Calculated properties

Q: What does DFT (LDA) give for the (10-10) surface of wurtzite GaN (P63mc) (5.5 Å film)?
A: The ionization energy is 6.08 eV.
Experimentally, GaN (P63mc) has an ionisation energy of 7.5 eV (p-type; sum of electron affinity and band gap).

Task: estimate the PBE+D3(BJ) result for Ti4S4TeSe3 (P3m1).
Answer: lattice parameter a 6.863 Å, cell length c 5.895 Å, ρ 4.724 g/cm^3, mean NN distance 2.462 Å and average spacing between neighboring layers 5.895 Å

Task: estimate the LDA (VWN) result for a two-dimensional crystal of α-GeSe (thickness 1 layer).
Answer: calculated bandgap 1.06 eV
As measured, GeSe (Pnma) has a band gap of 1.26 eV (nanostructure, 4 layers, diffuse reflectance).

Q: What does DFT (LDA) give for B20 NiSi(001) (P2₁3) (film thickness 8.9 Å) (remark: doubtful: it includes the strain energy of another functional's geometry)?
A: The specific surface energy is 1.16 J/m².

Task: estimate the DFT-PBE result for a neutral P vacancy (site 1 of 2) in Al4P3Sb (Amm2) (32-atom cell, from the pure elements) (remark: doubtful).
Answer: formation energy E_f 3.16 eV

Task: estimate the DFT-r2SCAN result for a Pt(Cu) center in Cu₂LaSi₂ (I4/mmm) (site fraction 1/10).
Answer: density of states within about 0.4 eV of the Fermi energy 0.291 states/eV per atom

Q: What does DFT-PBE give for WZrGe₂Si₂ (Amm2)?
A: The density of states within about 0.2 eV of the Fermi energy is 0.362 states/eV per atom.

Q: What does MACE-MPA-0 (machine-learned potential) give for Ti₂CO(112̄0) (R3̄m) (film thickness 6.0 Å)?
A: The specific surface energy is 2.67 J/m².

Task: estimate the PET-OMat-S+D3(BJ) (machine-learned potential) result for In4AlAs2Sb3 (R3m).
Answer: lowest zone-centre optic mode frequency (negative when imaginary) 22.73 cm^-1

Q: What does DFT (LDA) give for SbAs₇ (Pm)?
A: The density of states within about 0.4 eV of the Fermi energy is 0.164 states/eV per atom.

Q: What does DFT-PBE give for TlKCl₂ (P4/mmm)?
A: The highest Gamma-point phonon wavenumber of the calculated cell is 120.4 cm^-1 and the energy relative to the composition-weighted average of KCl and TlCl in their Fm3̄m forms is -4.257 meV/atom.

Q: What does PET-OMat-S (machine-learned potential) give for a Sn(In) center (next to 2 As, 1 P and 1 Sb) in In₆SbAs₂P₃ (P31m) (site fraction 1/18)?
A: The substitution energy is 0.31 eV.